DFT results

| formula | symmetry | system | lab value | theory | remark | volume [Å3/atom] |
|---|---|---|---|---|---|---|
| tetragonal AlInScN3 | I4mm | - | - | PET-MAD-S 1.6+D3(BJ) (machine-learned potential) | - | 10.7 |
| monoclinic Al2GaBAs4 | Cm | pressurized to 2 GPa | - | PBE+D3 | - | 20.2 |
| hexagonal PtHf3 | P63/mmc | pressurized to 2.5 GPa | - | PBE | - | 19.6 |
| orthorhombic ordered W0.25Mo0.75Se2 | Imm2 | - | - | PET-MAD-S 1.6+D3(BJ) (machine-learned potential) | - | 20.8 |
| rhombohedral GaInO3 | R3c | - | GaInO3 (P63/mmc): volume = 11.42 Å³/atom (diffraction) | PET-OMAD-S (machine-learned potential) | - | 11.1 |
| tetragonal Mo4WTa3N4 | P4mm | - | - | PET-MAD-S 1.6 (machine-learned potential) | - | 12.3 |
| MoSTe | R3m | +3% biaxial strain in the (0001) plane | - | LDA | - | 21.2 |
| rhombohedral ordered Hf0.5Zr0.5C | R-3m | -2.4% isotropic strain within the (0001) plane | - | SevenNet-0 (machine-learned potential) | - | 12.5 |
| trigonal AlGaNP | P3m1 | -2% isotropic strain within the (10-10) plane | - | PBEsol | - | 15.1 |
| Co3Fe2Ni5 | P4/mmm | - | - | SevenNet-0 (machine-learned potential) | - | 11.1 |
| monoclinic Zn2Gd2P3 | C2/m | - | - | PBE+U | - | 19.9 |
| trigonal GeV2C2Sn | P3m1 | - | - | rev-vdW-DF2 | - | 15.7 |
| hexagonal Fe6ScGe6 | P6/mmm | FM state | Fe6ScGe6 (P6/mmm): volume = 13.66 Å³/atom (diffraction) | PBE | - | 13.8 |
| V7Fe6 | R-3m | - | - | PET-OMat-S (machine-learned potential) | - | 12.2 |
| monoclinic Ge2BiSb3Te8 | Pm | - | - | PET-OMAD-S (machine-learned potential) | - | 29.2 |
| rhombohedral GeBi2Te4 | R-3m | - | volume = 29.61 Å³/atom (diffraction) | LDA | - | 31.2 |
| Heusler Co2MnSb | - | - | - | PBEsol | - | 13.0 |
| chalcopyrite CuAlSe2 | I-42d | - | volume = 21.54 Å³/atom (diffraction) | PET-MAD-S 1.6 (machine-learned potential) | - | 21.6 |
| orthorhombic InZrHf | Ima2 | - | - | PET-OMAD-S (machine-learned potential) | - | 22.1 |
| trigonal Sn3Cd2MgO6 | P3m1 | - | - | PBE | - | 17.7 |
| orthorhombic W3TaSi3Ge | Pmm2 | -2.4% isotropic strain within the (100) plane | - | PET-OMAD-S (machine-learned potential) | - | 14.7 |
| tetragonal MoHfSe5 | I4mm | pressurized to 1 GPa | - | PET-OMat-S (machine-learned potential) | - | 39.8 |
| orthorhombic Rh12Fe2Dy5C10 | Fmmm | - | - | PBE | - | 12.8 |
| enargite (Cu3AsS4) | - | +1% isotropic strain within the (001) plane | unstrained Cu3AsS4 (Pmn21): volume = 18.46 Å³/atom (diffraction) | PET-OMat-S (machine-learned potential) | - | 18.9 |
| orthorhombic AlB3As4 | Imm2 | - | - | GFN1-xTB (tight binding) | doubtful: it relaxed to a cell whose proportions differ from the given one's by over 8% | 17.3 |
| monoclinic SnSi2O6 | C2 | uniaxial strain ∥ [100]: -1% | - | rigid-ion Morse (force field) | doubtful: it relaxed to a cell whose proportions differ from the given one's by over 8% | 14.7 |
| tetragonal ordered MgS0.5Se0.5 | P4/mmm | uniaxial strain ∥ [110]: -0.75% | - | PBEsol | - | 18.7 |
| alpha-Tl | - | - | volume = 28.57 Å³/atom (297 K, diffraction) | r²SCAN+D3(BJ) | - | 29.1 |
| trigonal PtHfSSe3 | P3m1 | - | - | rev-vdW-DF2 | - | 23.1 |
| hexagonal MoTiS4 | P-6m2 | - | - | PBE+D3(BJ) | - | 17.7 |
| CaF2 | Fm-3m | - | volume = 13.59 Å³/atom (diffraction) | LDA | - | 12.6 |
| orthorhombic ordered Sn0.375Si0.625 | Cmm2 | uniaxial strain ∥ [100]: -2% | - | GFN1-xTB (tight binding) | - | 24.5 |